Computed values

When 2H-WSSe (P63mc, hexagonal) (under 1 GPa) is calculated with LDA, the calculated band gap E_g is 0.80 eV. In the lab, WSSe (P3m1) shows an optical gap of 1.89 eV (film, 1 layer, 4 K, reflectance contrast and photoluminescence).